Calculations on BiTaCl8 (space group P2) with PET-OMat-S+D3(BJ) (machine-learned potential) (remark: without LO-TO splitting) yield a highest optical phonon frequency at Γ of 396 cm⁻¹. Calculations on ScCuOTe (space group Pmm2) (+1% biaxial strain parallel to (001)) with SevenNet-l3i5 (machine-learned potential) yield a strain energy E_s of 1.864 meV per atom and an average in-plane stress (tensile positive) of 1.602 GPa. With GW (G₀W₀@PBEsol), we obtain for alpha-NaAlO2 (space group R-3m) a computed E_gap of 7.37 eV. With revPBE, we obtain for LaNiIn2 (space group Cmmm) a DOS near E_F (about ±0.2 eV) of 0.753 states/eV per atom. Calculations on Sr2ZrRuO6 (space group I4/m) (+1.5% biaxial strain parallel to (001)) with PBEsol yield an average volume per atom of 13.1 A^3/atom. With PBE, we obtain for FeCo2C (space group Pnma) an a-axis lattice constant of 4.923 Å, a unit cell dimension b of 6.799 Å and a unit-cell parameter c of 4.438 Å. Calculations on CaTiSiO5 (space group C2/c) (+4.5% biaxial strain in the (100) plane) with PBEsol yield a computed E_g^dir of 2.868 eV. Calculations on ordered Li3Cd0.5Zn0.5 (space group R-3m) (-3.6% biaxial strain parallel to (0001)) with PBEsol yield a DOS near E_F (about ±0.2 eV) of 0.411 states/eV per atom, a strain energy E_s of 8.736 meV per atom and an average in-plane stress (tensile positive) of -2.284 GPa. With PBEsol, we obtain for α-LiH2N (space group I-4) (at 2 GPa) (remark: without LO-TO splitting) a highest optical phonon frequency at Γ of 3388 cm⁻¹. As measured, LiH2N (I-4) at ambient pressure has a highest zone-centre phonon of 3332 cm⁻¹ (asymmetric N-H stretch). With rev-vdW-DF2, we obtain for VZr2Se6 (space group P-3m1) a DOS near E_F (about ±0.2 eV) of 0.352 states/eV per atom, a spin polarization P close to the Fermi level of 59.50 % and a maximum spin magnetic moment on a single atom of 1.282 Bohr magnetons. Calculations on BaCuF4 (space group Cmc2_1) (under uniaxial strain of +2% in the [100] direction) with PBEsol yield an a-axis lattice constant of 4.433 Å, a unit cell dimension b of 13.86 Å, a unit-cell parameter c of 5.526 Å, a volumetric mass density of 5.415 g cm⁻³, a nearest-neighbor distance averaged over all atoms of 2.094 Å and a shortest Cu–X distance (X in the first shell) of 1.911 Å. When BaCuF4 (Cmc21) is measured, a = 4.476, b = 13.972, c = 5.551 Å (diffraction, on the paper's own axes). Calculations on ZrGeO4 (space group P-4m2) with PBE yield a volumetric mass density of 5.761 g cm⁻³, an a-axis lattice constant of 3.460 Å and a unit-cell parameter c of 5.487 Å.